copper indium telluride (CuInTe2) (P4/mmm, no. 123); PET-OMAD-S (machine-learned potential); volume: 24.5 Å³ per atom [experiment: CuInTe2 (I-42d): volume 29.33 Å³/atom (diffraction)]